r²SCAN+rVV10 gives tetragonal PrZnSb2 (P4/nmm) (remark: 4f moments left out) a total magnetic moment per atom of 0.00 Bohr magnetons per atom.

PBE predicts that tetragonal Sr5In3 (I4/mcm) has a total magnetic moment per atom of 0.00 Bohr magnetons per atom.

PBE predicts that cubic Cr3As (Pm-3n) has a total magnetic moment per atom of 0.00 Bohr magnetons per atom.

r²SCAN+U gives Ba4CeMn3O12 (R-3m) a total magnetic moment per atom of 0.00 Bohr magnetons per atom.

PBE predicts that orthorhombic Rb2TlCrSe3 (Ama2) has a total magnetic moment per atom of 0.00 Bohr magnetons per atom.

Experiment gives CrSbSe3 (Pnma) a net moment of 0.6 μB/atom (at 1.8 K, by magnetometry, on a polycrystal). PBE predicts that orthorhombic CrSbSe3 (Pnma) has a total magnetic moment per atom of 0.60 Bohr magnetons per atom.

r²SCAN+rVV10 gives monoclinic Cs2NaP7 (Cc) a total magnetic moment per atom of 0.00 Bohr magnetons per atom.

PBE predicts that Ce2IrIn8 (P4/mmm) has a total magnetic moment per atom of 0.00 Bohr magnetons per atom.

r²SCAN+rVV10 predicts that Ag2Fe3Cl13 (P1) has a total magnetic moment per atom of 0.72 Bohr magnetons per atom.

r²SCAN+U predicts that CoTcO3 (R-3) has a total magnetic moment per atom of 0.00 Bohr magnetons per atom.

r2SCAN gives orthorhombic Cs5PtAu3 (Cmcm) a total magnetic moment per atom of 0.00 Bohr magnetons per atom.

PBE gives orthorhombic CaMoO3 a total magnetic moment per atom of 0.00 Bohr magnetons per atom.

r2SCAN gives hexagonal Mn6CuSb6 (P-62m) a total magnetic moment per atom of 1.75 Bohr magnetons per atom.

r²SCAN+U gives Ba2FeUO6 (Fm-3m) a total magnetic moment per atom of 0.60 Bohr magnetons per atom.

r2SCAN gives cubic NaBiF6 (Fm-3m) a total magnetic moment per atom of 0.00 Bohr magnetons per atom.

In experiments on Mn3Ge (D0_22, I4/mmm), the saturation moment per atom is 0.23 μB (298 K, composition Mn3.4Ge). PBE gives hexagonal Mn3Ge (P63/mmc) a total magnetic moment per atom of 0.00 Bohr magnetons per atom.

r2SCAN predicts that Y2ScC4S (Imm2) has a total magnetic moment per atom of 0.00 Bohr magnetons per atom.

r2SCAN gives tetragonal MgCo4P2 (P42/mnm) a total magnetic moment per atom of 0.00 Bohr magnetons per atom.

r2SCAN gives monoclinic Cs2As4O7 (C2) a total magnetic moment per atom of 0.00 Bohr magnetons per atom.

r²SCAN+rVV10 predicts that orthorhombic RbY2CuS4 (Cmcm) has a total magnetic moment per atom of 0.00 Bohr magnetons per atom.

r2SCAN predicts that ScMg2Ni6B2P (R-3m) has a total magnetic moment per atom of 0.00 Bohr magnetons per atom.

r2SCAN predicts that hexagonal Ca2TeSe (P63/mmc) has a total magnetic moment per atom of 0.00 Bohr magnetons per atom.

r²SCAN+rVV10 predicts that hexagonal LuCoGaH2 (P-6m2) has a total magnetic moment per atom of 0.05 Bohr magnetons per atom.

r2SCAN predicts that TlGaO2 (Cmce) has a total magnetic moment per atom of 0.00 Bohr magnetons per atom.